{"compound": "ScMn2N", "space_group": "P4/nmm, #129", "method": "DFT-r2SCAN", "largest atomic moment [μB]": 3.53, "magnetisation [T]": 0.01, "size of the spin polarisation at Fermi level [%]": 8, "lead of parallel spins over the best other order [meV per magnetic atom]": -217}
{"compound": "Al2W3N6 (001) surface", "space_group": "Cmcm, #63", "method": "DFT-r2SCAN", "surface energy [J/m²]": 1.99}
{"compound": "Li6TlSn8Br24 (20-1) surface", "space_group": "C2, #5", "method": "DFT-r2SCAN", "remark": "perhaps lowered by a distortion", "surface energy [J/m²]": 0.11}
{"compound": "Ba23ZnSb8(BO3)8", "space_group": "P3m1, #156", "method": "HSEsol", "net moment [μB per atom]": 0.00}
{"compound": "ScGaTe3", "space_group": "Cmc21, #36", "method": "DFT-r2SCAN", "density [g/cm³]": 5.10, "energy above competing phases [meV/atom]": 21, "cohesive energy [eV/atom]": 3.65}
{"compound": "YMoO3", "space_group": "Pnma, #62", "method": "r2SCANh", "largest atomic moment [μB]": 1.56, "magnetisation [T]": 0.00, "lead of parallel spins over the best other order [meV per magnetic atom]": -125}
{"compound": "RbLi4Ti16Ga14Al4", "space_group": "P4/mmm, #123", "method": "r2SCAN+rVV10", "energy of formation [eV per atom]": -0.45}
{"compound": "Mg6Zn7InTe7Se7", "space_group": "R3", "method": "HSEsol", "energy of formation [eV per atom]": -0.89}
{"compound": "Ba4Nb2O9", "space_group": "P63/m, #176", "method": "DFT-r2SCAN", "bulk modulus [GPa]": 81}
{"compound": "Ti4Ir2O (111) surface", "space_group": "Fd-3m, #227", "system": "another termination", "method": "DFT-r2SCAN", "surface energy [J/m²]": 2.30}
{"compound": "Ni24Ru3OsZn4", "space_group": "Amm2", "method": "DFT-r2SCAN", "net moment [μB per atom]": 0.53}
{"compound": "TiZnAl2 (111) surface", "space_group": "P4/mmm, #123", "method": "RPBE", "adsorption energy of CO by RPBE [eV]": -1.39}
{"compound": "zinc-blende ZnTe (110) surface", "method": "HSE06, as a correction to r2SCAN+rVV10", "ionisation energy by HSE06 [eV]": 5.63, "electron affinity by HSE06 [eV]": 3.31, "experimental value": "ionisation energy = 5.76 eV ((110) face); ZnTe (F-43m): electron affinity = 3.5 eV (approximate value)"}
{"compound": "Ti3Ir2AlB4 (10-18) surface", "space_group": "P63/mmc, #194", "method": "DFT-r2SCAN", "surface energy [J/m²]": 2.55}
{"compound": "Th2O2S", "space_group": "P-3m1", "method": "DFT-r2SCAN", "shear modulus [GPa]": 68, "Young's modulus [GPa]": 177}
{"compound": "CuScS2", "space_group": "P3m1, #156", "system": "H_{i}", "method": "r2SCAN, against HSE06's band edges", "defect's donor level, below the conduction-band bottom [eV]": 0.73, "defect's acceptor level, above the valence-band top [eV]": 1.15, "defect's deepest level, from the nearer band edge [eV]": 0.73, "formation energy of interstitial H⁺ at the valence-band top [eV]": 0.99}
{"compound": "tin niobate", "space_group": "C2/c, #15", "system": "H_{i}", "method": "the study of a defect (r2SCAN, against HSE06's band edges, with one trapped carrier's self-interaction removed)", "defect's formation energy in mid-gap, under the growth that favours it [eV]": 0.74}
{"compound": "PbPoO3", "space_group": "P21/c, #14", "method": "DFT-r2SCAN", "net moment [μB per atom]": 0.00}
{"compound": "Ba3SnS5", "space_group": "P4/ncc, #130", "method": "the study of doping limits (r2SCAN, against HSE06's band edges)", "p-type doping limit above the valence-band top [eV]": 0.81, "n-type doping limit below the conduction-band bottom [eV]": 1.07, "higher doping limit [eV]": 1.07}
{"compound": "ScGeSe", "space_group": "P4/nmm, #129", "method": "r2SCAN+rVV10", "density [g/cm³]": 5.61, "energy above competing phases [meV/atom]": 118, "cohesive energy [eV/atom]": 4.87, "states at Fermi level [per eV per atom]": 0.35}
{"compound": "V2O5·3H2O", "space_group": "P1", "method": "r2SCAN+rVV10", "volume [Å³ per atom]": 10.2}
{"compound": "Mg6PtHf5I36 (10-12) surface", "space_group": "P321, #150", "method": "DFT-r2SCAN", "surface energy [J/m²]": 0.13}
{"compound": "Ni16Pt15AuGe7Si24B (001) surface", "space_group": "P1, #1", "system": "slab: large", "method": "DFT-r2SCAN", "adsorption energy of H2O by r2SCAN [eV]": -0.57, "adsorption energy of NH3 by r2SCAN [eV]": -1.37, "adsorption energy of H2O less that of NH3 by r2SCAN [eV]": 0.81}
{"compound": "Ti2VN3", "space_group": "C2/m", "system": "(10-1) surface", "method": "DFT-r2SCAN", "work function [eV]": 2.87}